DFT results

formula & symmetry & case & observed & functional & result \\
\hline
ordered PbSnS$_{1.5}$Se$_{1.5}$ & No. 12 & two-dimensional crystal, 1-layer & - & PBE+D3(BJ) & enthalpy of formation -0.32 eV/atom \\
Ti2CN & R-3m & neutral C vacancy, 28-atom cell & - & PBE & DOS within ~0.4 eV of E$_F$ 0.330 states/eV per atom \\
Pd$_3$P$_2$S$_8$ & No. 164 & - & volume 22.54 Å³/atom (diffraction) & PBE+D3(BJ) & atomic volume 22.3 Å^3/atom \\
ordered Mg$_{0.125}$Cd$_{0.5}$Zn$_{0.375}$O & No. 6 & - & - & SevenNet-l3i5 (machine-learned potential) & enthalpy of formation -1.36 eV/atom \\
CdTiPAs & R3m & - & - & PBEsol & K$_0$ 62 GPa \\
ordered HfSe$_{1.5}$S$_{0.5}$ & No. 8 & two-dimensional crystal, 2-layer stack & - & PBE+D3(BJ) & cleavage energy E$_{cl}$ 0.43 J/m² \\
Cu3Co3S4Se2 & P3m1 & - & - & rVV10 & enthalpy of formation -0.20 eV/atom \\
Zr2Si & I4/mcm & (101) surface, 6.2 Å film & - & RPBE & DOS within ~0.2 eV of E$_F$ 1.032 states/eV per atom \\